Compound  Symmetry  measured  Method  Shear modulus G [GPa]  Young modulus [GPa]  Poisson's ratio ν  Density [g/cm3]  Bulk modulus [GPa]  Universal anisotropy factor A_U
ScCoAl5  P4/mmm, No. 123  -  r2SCAN meta-GGA  81.5  196  0.20  3.55  109  0.04
La2SnO2  I4/mmm, No. 139  -  r2SCAN meta-GGA  31.6  80.1  0.27  5.95  56.2  0.53
Fe2AlSi  Fm-3m, No. 225  -  r2SCAN meta-GGA  144  360  0.25  6.48  241  0.10
C10H6CrO5  P-1, No. 2  -  r2SCAN+rVV10  4.5  12.0  0.34  1.84  12.5  8.9
dolomite CaMg(CO3)2  -  shear modulus 45 GPa (dolomite, isotropic polycrystalline average), Young's modulus 116.6 GPa (dolomite), Poisson's ratio 0.295 (dolomite), density 2.9 g/cm³ (dolomite, specific gravity), bulk modulus 94.9 GPa (dolomite, ordered, single crystal, ultrasonic)  r2SCAN meta-GGA  47.7  123  0.29  2.88  94.6  1.6
Ta3Ga2C  P4132, No. 213  -  r2SCAN meta-GGA  119  303  0.27  13.3  220  0.06
BaIn2Si3O10  P21/m  -  r2SCAN meta-GGA  53.4  140  0.31  4.97  119  0.48
Rh3CuZn4  I4/mmm, No. 139  -  r2SCAN meta-GGA  72.8  192  0.32  10.1  179  1.1
LaCo6Zn6  Immm, No. 71  -  r2SCAN meta-GGA  46.8  124  0.32  8.08  116  2.0
Ba2AgGaS4  P21/c, No. 14  -  r2SCAN+rVV10  20.8  54.9  0.32  4.73  48.2  1.0
LaYGe2  Pmc21  -  r2SCAN meta-GGA  47.8  118  0.24  6.20  75.3  0.32
CsZn4(BO3)(PO4)2  P21/m  -  r2SCAN meta-GGA  16.6  44.8  0.35  3.82  43.5  4.3
Ca3SbO6  R-3  -  r2SCAN meta-GGA  38.8  104  0.34  3.90  106  0.20
BiSc3(BO3)4  R32  -  r2SCAN meta-GGA  56.2  151  0.34  4.37  154  1.6
Fe4RhPt  Cmmm, No. 65  -  r2SCAN meta-GGA  79.0  210  0.33  11.1  200  0.83
Ti4V4Mo3  C2/m, No. 12  -  r2SCAN meta-GGA  51.5  139  0.35  6.74  149  0.38
AgFe2Mo3O12  P-1, No. 2  -  r2SCAN+U  25.7  65.9  0.28  4.52  45.3  1.8
GaSiAsS  P3m1, No. 156  -  r2SCAN+rVV10  22.6  55.8  0.24  3.79  24.9  6.3
InNb3O9  P21, No. 4  -  r2SCAN meta-GGA  42.6  111  0.30  5.66  89.3  5.9
Y2Pd3ZnSi4  P-4m2, No. 115  -  r2SCAN meta-GGA  44.6  120  0.35  6.57  132  0.52
Ba3Sr2Al5Sn  P-6m2  -  r2SCAN meta-GGA  20.1  50.5  0.26  4.07  34.4  0.01
Sc2ZrCoCu2Al3  Amm2  -  r2SCAN meta-GGA  52.6  137  0.30  5.07  115  0.68
Ca2Pt7ZnP3  I-4m2, No. 119  -  r2SCAN meta-GGA  54.9  148  0.35  12.3  166  0.01
HfZr2Zn2  P4/mbm, No. 127  -  r2SCAN meta-GGA  47.2  124  0.31  8.36  111  0.28